Computed values

Compound; Space group; Functional; Remark; Result; experimental value
Sr₂MgPtO₆; Fm3̄m; r2SCAN; -; max. atomic-sphere spin moment ms 0.50 Bohr magnetons; -
Rb₂MnHCl₆; I4/mmm; r²SCAN+U+rVV10; -; "shortest H–Cl bond length 1.56 Å; shortest Mn–Cl bond length 2.28 Å; shortest Rb–Cl bond length 3.45 Å"; -
LaInGe; P3m1; r2SCAN; -; "absorptive part of the interband relative permittivity at 0.5 eV 45; absorptive part of the interband relative permittivity at 0.75 eV 29; absorptive part of the interband relative permittivity at 1 eV 22; absorptive part of the interband relative permittivity at 1.25 eV 21; absorptive part of the interband relative permittivity at 1.5 eV 19; absorptive part of the interband relative permittivity at 2 eV 19"; -
Bi4Po2O9Br2; P4mm; r²SCAN+rVV10; -; "Br-site Vzz 3.07 ×10²¹ V/m²; asymmetry parameter η of the Br EFG tensor 0.51; size of the Br NMR quadrupolar coupling CQ 22.9 MHz; highest nuclear quadrupole resonance frequency of bromine 11.9 MHz"; -
C6H15BrN3NaO3; P31c; r²SCAN+rVV10; -; "Br-site Vzz -4.74 ×10²¹ V/m²; asymmetry parameter η of the Br EFG tensor 0.00; size of the Br NMR quadrupolar coupling CQ 35.4 MHz; highest nuclear quadrupole resonance frequency of bromine 17.7 MHz"; -
ThCo₂SiC; Cmcm; r2SCAN; -; net magnetization 0.00 μB/atom; -
NbCl₄F; P1̄; r²SCAN+rVV10; -; "electron DOS effective mass 7.9 m_0; NC (300 K) 5.6e+20 cm⁻³; energy separation to the next conduction band 0.05 eV; hole effective mass 9.9 m_0; m*_DOS,h 13 m_0; effective density of states in the valence band at 300 K 1.1e+21 cm⁻³"; -
1212-type TlSr₂CaCu₂O₇; -; r2SCAN; -; Fermi-level density of states g(EF) in the presence of SOC 0.15 per eV per atom; -
CaAg₂Al; R3̄m; r2SCAN; -; "average Ca Bader charge 1.42 e; average Ag Bader charge -1.14 e; average Al Bader charge 0.86 e"; -
Zr₂TiNbN; P4/mmm; r2SCAN; metallic, and in good metals electrons carry most of the heat; "K/G 1.89; speed of longitudinal sound waves 6.49 km s⁻¹; shear sound velocity 3.61 km s⁻¹; Debye-averaged speed of sound 4.02 km s⁻¹; characteristic Debye temperature Θ 467 K; minimum lattice contribution to the thermal conductivity 1.2 W m⁻¹ K⁻¹"; -
YSc3C2S2; P3m1; r2SCAN; -; "Y-site Vzz -0.81 ×10²¹ V/m²; asymmetry parameter η of the Y EFG tensor 0.00"; -
TeSe₂O₆; R3; r²SCAN+rVV10; -; electron band mass 0.66 m_0; -
AcAgCr₂O₈; P3̄m1; r2SCAN; -; electron band mass 5.30 m_0; -
FeTiRuO₆; P3̄1c; r²SCAN+U; -; "size of the O NMR quadrupolar coupling CQ 3.99 MHz; highest nuclear quadrupole resonance frequency of oxygen 1.10 MHz"; -
KCuHfF₇; Cmcm; r²SCAN+U; -; "electron occupation of the 2p subshell per fluorine atom 5.6; centre of gravity of the occupied F 2p states with respect to the top of the valence band -2.67 eV"; -
tantalite-(Mn) (MnTa₂O₆); -; r²SCAN+U; -; "11 component of the elastic stiffness tensor in Voigt notation 225 GPa; 12 component of the elastic stiffness tensor in Voigt notation 115 GPa; 13 component of the elastic stiffness tensor in Voigt notation 126 GPa; 22 component of the elastic stiffness tensor in Voigt notation 212 GPa; 23 component of the elastic stiffness tensor in Voigt notation 96.4 GPa; 33 component of the elastic stiffness tensor in Voigt notation 277 GPa"; -
RbNi(CN)₂Cl; I4/mmm; HSE06; -; calculated band gap Eg 3.92 eV; -
Pb5Zr3Ti2O15; R3m; r2SCAN; -; volumetric mass density 7.91 g/cc; -
Sr₁₈Ni₁₃O₄₂; P1; r²SCAN+U; -; hole mass 3° off the ab-plane normal 28 m_0; -
LiAl(NH2)4; P21/c; r²SCAN+rVV10; -; "m*_DOS,h 9.9 m_0; effective density of states in the valence band at 300 K 7.8e+20 cm⁻³; energy offset between the first and second valence bands 0.00 eV"; -
PdInIrO₆; P3̄1c; r2SCAN; -; "shear modulus G 68.0 GPa; Young's modulus of elasticity 181 GPa; Poisson's ratio 0.33; volumetric mass density 8.13 g/cc; inverse volume compressibility 167 GPa; universal anisotropy factor AU 0.37"; -
MgThNpO₆; P3̄1c; r²SCAN+U; -; "electron occupation of the 5f subshell per neptunium atom 3.5; centre of gravity of the occupied Np 5f states with respect to the top of the valence band -1.45 eV; electron occupation of the 2p subshell per oxygen atom 4.7; centre of gravity of the occupied O 2p states with respect to the top of the valence band -2.14 eV"; -
Ni5O6; C2/m; r²SCAN+U; -; "effective density of states in the valence band at 300 K 7.8e+19 cm⁻³; splitting between the top valence band and the next same-spin band 0.17 eV; absolute energy difference between the majority- and minority-spin VBMs 0.22 eV"; -
MgSi(BO3)2; R-3; r2SCAN; -; "shortest B–O bond length 1.38 Å; shortest Si–O bond length 1.79 Å; shortest Mg–O bond length 2.12 Å"; -
NaVMo₂O₈; C2/m; r²SCAN+U; -; net magnetization 0.17 μB/atom; -
Hf₂TiCo₂Pd₂As₄; Pm; r2SCAN; -; Fermi-level density of states g(EF) in the presence of SOC 0.51 per eV per atom; -
HfMn₃B₂; P6/mmm; r2SCAN; -; "shortest Mn–B bond length 2.12 Å; shortest Hf–B bond length 2.89 Å"; -
ScZrSe₂; Imm2; r2SCAN; -; "average Sc Bader charge 1.50 e; average Zr Bader charge 1.30 e; average Se Bader charge -1.40 e"; -
CoSn2; C2/m; r2SCAN; -; "ρλ figure of merit along the worst transport axis 28.8 ×10⁻¹⁶ Ω m²; charge-current spin polarization Pj 74 %"; -
CaAg₂Sn₃; Immm; r2SCAN; -; "bandwidth of hyperbolic dispersion 0.00 eV; mean imaginary part of the interband dielectric function from 800 to 2500 nm 56"; -
CuAu-ordered CuInTe2; P-4m2; r²SCAN+rVV10; -; "band gap pressure coefficient 63.5 meV/GPa; calculated bandgap volume deformation potential αV -3.33 eV; calculated derivative of the smallest direct gap with respect to ln V -3.33 eV; inverse volume compressibility 52.4 GPa"; CuInTe2 (I-42d): bulk modulus = 36 GPa
La₆GeSe₅; C2/m; r²SCAN+rVV10; -; "electron occupation of the 5d subshell per lanthanum atom 2.1; electron occupation of the 4f subshell per lanthanum atom 0.2; La 4f-band center vs. EF (occupied states) -2.27 eV; electron occupation of the 4s subshell per germanium atom 1.3; Ge 4s-band center vs. EF (occupied states) -7.92 eV; electron occupation of the 4p subshell per germanium atom 3.0"; -